[vdW-DF-cx] rhombohedral F3Ga (R-3c): volume = 12 Å³ per atom [measured: volume 11.77 Å³/atom (293 K, diffraction)]
[BEEF-vdW] hexagonal B2Mg: volume = 10 Å³ per atom [measured: volume 9.68 Å³/atom (diffraction)]
[revPBE+D3] cubic Al2Ce (Fd-3m): volume = 20 Å³ per atom [measured: volume 21.74 Å³/atom (diffraction)]
[optB88-vdW] perovskite NdO3Sc: volume = 13 Å³ per atom [measured: volume 12.91 Å³/atom (diffraction)]